## hexagonal NbV2B6 (P6/mmm)
PET-OMAD-S (machine-learned potential) results
remark: without LO-TO splitting
ω_max(Γ): 967 cm^-1

## monoclinic CdHgZn2S4 (Cm), +1.5% [010] uniaxial strain, lateral dimensions fixed
GGA-PBEsol results
remark: without LO-TO splitting
ω_max(Γ): 310 cm^-1

## Al3PAs2 (P3m1), +2% uniaxial strain along [1-100]
GGA-PBEsol results
remark: without LO-TO splitting
ω_max(Γ): 424 cm^-1

## 3C-SiC, (111) biaxial strain, ε_∥ = +1%, ε_⊥ = 0
GGA-PBEsol results
remark: without LO-TO splitting
ω_max(Γ): 780 cm^-1
experiment: unstrained SiC (3C (zinc blende), F-43m): highest zone-centre phonon = 797.5 cm⁻¹ (292 K, FTIR reflectance)

## TiRu5Si4 (P4/mmm)
r2SCAN meta-GGA results
remark: without LO-TO splitting
ω_max(Γ): 468 cm^-1

## tetragonal TiSiC2 (P-4m2), +1% [001] uniaxial strain
MACE-MPA-0 (machine-learned potential) results
remark: without LO-TO splitting
ω_max(Γ): 641 cm^-1

## hexagonal Au2B (P63/mmc)
GGA-PBEsol results
remark: without LO-TO splitting
ω_max(Γ): 415 cm^-1

## cubic Cu3N (Pm-3m)
PET-OMat-S (machine-learned potential) results
remark: without LO-TO splitting
ω_max(Γ): 640 cm^-1
experiment: Cu3N (cubic anti-ReO3, Pm-3m): highest zone-centre phonon = 629.1 cm⁻¹ (film, FTIR reflectivity and transmissivity)

## monoclinic AgGaSe2O8 (C2/m)
MACE-MPA-0 (machine-learned potential) results
remark: without LO-TO splitting
ω_max(Γ): 843 cm^-1

## rhombohedral TaSe2H (R3m), at the lattice parameters of TaS2H
HSE06+D3 results
remark: without LO-TO splitting
ω_max(Γ): 1513 cm^-1

## orthorhombic Mg5CdO6 (Amm2)
r2SCAN meta-GGA results
remark: without LO-TO splitting
ω_max(Γ): 657 cm^-1

## trigonal CsRb3K2As2 (P3m1)
SevenNet-0 (machine-learned potential) results
remark: without LO-TO splitting
ω_max(Γ): 99 cm^-1